compound; symmetry; system; theory; remark; static dielectric constant; expt.
MgAl2SeS3; Cm; -; DFT-r2SCAN; -; 7; -
La3NOS2; C2/m; applied [100]–[010] shear of +0.75%; DFT-PBEsol; -; 18; -
ordered In0.2Ga0.6Al0.2P; R3m; -; DFT-PBEsol; doubtful; 13; -
Mg2BiSbO6; R-3; -; DFT-r2SCAN; -; 26; -
Cs4BeAs2; R-3m; using the Cs4BeP2 cell parameters; DFT-r2SCAN; -; 8; -
CO2; C2; -1% biaxial strain in the (001) plane; DFT-r2SCAN; -; 5; unstrained CO2 (Pa-3): static permittivity = 2.12 (polycrystal, 96% dense, time-domain reflectometry)
RbScO2; I-42d; at 3 GPa; DFT-r2SCAN; -; 8; -
Ra3SrS4; Cmmm; -; DFT-r2SCAN; -; 14; -